First-principles data

At the GFN1-xTB (tight binding) level, Se$_2$W in P-6m2, hexagonal (at 1 GPa) shows a calculated smallest direct gap of 2.040 eV. Experiment gives Se2W (P63/mmc) at ambient pressure a smallest direct gap of 1.69 eV (0 K, reflectance of the A exciton).

According to mBJ, Ca$_2$Se$_4$Sn in Cmmm, orthorhombic has a calculated smallest direct gap of 1.201 eV.

According to HSE06, CdF$_2$H$_4$O$_2$ in C2/m, monoclinic has a calculated smallest direct gap of 5.793 eV.

At the HSE06+D3 level, C$_2$N$_2$ in Pbca, orthorhombic (biaxial ε$_∥$ = +2%, (001) plane) shows a calculated smallest direct gap of 6.275 eV.

According to LC-ωPBE, Be$_2$CdS$_3$ in Cc, monoclinic has a calculated smallest direct gap of 8.972 eV and a median energy of the optical transitions of 13.12 eV.

At the evGW0@r2SCAN level, C$_8$H$_2$Cl$_4$O$_4$ in C2/m, monoclinic (at 3 GPa) shows a calculated smallest direct gap of 5.793 eV.

According to HSE06+D3, C$_7$H$_4$Cl$_2$O in P2$_1$, monoclinic (biaxial ε$_∥$ = -1.5%, (001) plane) has a calculated smallest direct gap of 3.811 eV, an energy relative to the unstrained cell of 0.397 meV/atom and a mean in-plane stress, positive in tension of -0.184 GPa.

At the PBE0 level, Cu2GaAlO4 in P-3m1 (-0.8% biaxial strain in the (0001) plane) shows a calculated smallest direct gap of 4.022 eV.

At the TASK level, OSn in Pmn2$_1$, orthorhombic shows a calculated smallest direct gap of 3.186 eV. Experimentally, OSn (P4/nmm) has a smallest direct gap of 2.27 eV.

At the TPSS level, CaCd$_2$P$_2$ in P-3m1, trigonal ((0001) biaxial strain, ε$_∥$ = +2%, ε$_⊥$ = 0) shows a calculated smallest direct gap of 0.881 eV. In the lab, unstrained CaCd2P2 (P-3m1) shows a band gap of 1.58 eV (powder, photoluminescence).

At the GW (G₀W₀@r2SCAN) level, BiLi$_3$O$_4$ in I-43m, cubic shows a calculated smallest direct gap of 3.402 eV and a median energy of the optical transitions of 9.591 eV.

At the LC-ωPBE level, Bi$_2$KNbS$_6$ in C2/m, monoclinic shows a calculated smallest direct gap of 6.152 eV.